Compound & Space group & System & Theory & Remark & Result & expt. \\
\hline
Nb2O5 & P-1 & - & LMBJ & doubtful & hole effective mass m_h* harmonically averaged over directions 1.329 m₀ & - \\
AgC4P3 & Ima2 & - & AK13 & doubtful: the gap is so narrow that the bands may be inverted & hole effective mass m_h* harmonically averaged over directions 0.435 m₀ & - \\
Mg2PtO4 & Cmmm & - & DFT-PBEsol & - & hole effective mass m_h* harmonically averaged over directions 1.602 m₀; Voigt–Reuss–Hill shear modulus 68.10 GPa; Young's modulus (Voigt–Reuss–Hill average) 171.0 GPa; polycrystalline Poisson's ratio ν (Hill average) 0.255; polycrystalline P-wave velocity 5.604 km s⁻¹ & - \\
Sb4N6S & Pnnm & - & TASK & - & hole effective mass m_h* harmonically averaged over directions 2.608 m₀ & - \\
C6H8Al2O4 & P-1 & - & TM & doubtful & hole effective mass m_h* harmonically averaged over directions 1.275 m₀ & - \\
ZrS3 & Cmcm & - & r2SCAN+D3(BJ) & doubtful & hole effective mass m_h* harmonically averaged over directions 1.248 m₀ & ZrS3 (P21/m): hole mass = 0.87 m_e (along b, nano-ARPES) \\
YCuSTe & P21/c & +0.75% shear strain between [010] and [100] & DFT-PBEsol & - & hole effective mass m_h* harmonically averaged over directions 0.422 m₀; strain energy per atom 0.144 meV per atom; τ 0.297 GPa & - \\
C4H6Te2 & Fdd2 & - & r2SCAN+D3(BJ) & doubtful & hole effective mass m_h* harmonically averaged over directions 2.891 m₀ & - \\
C4H12Br6O4Ta2 & P-1 & -4.5% biaxial strain in the (001) plane & r2SCAN+D3(BJ) & - & hole effective mass m_h* harmonically averaged over directions 2.683 m₀; strain energy per atom 6.306 meV per atom; average in-plane normal stress (+ tensile, − compressive) -1.791 GPa & - \\
In6AlN7 & I4/mmm & - & DFT-r2SCAN & doubtful & hole effective mass m_h* harmonically averaged over directions 0.696 m₀ & - \\
ordered Mg0.6Hg0.4Se0.2Te0.8 & R3m & -1% biaxial strain in the (0001) plane & DFT-r2SCAN & - & hole effective mass m_h* harmonically averaged over directions 0.237 m₀; strain energy per atom 1.579 meV per atom; average in-plane normal stress (+ tensile, − compressive) -0.763 GPa & - \\
Kr & P63/mmc & at 1 GPa & r2SCAN+D3(BJ) & - & hole effective mass m_h* harmonically averaged over directions 1.694 m₀ & - \\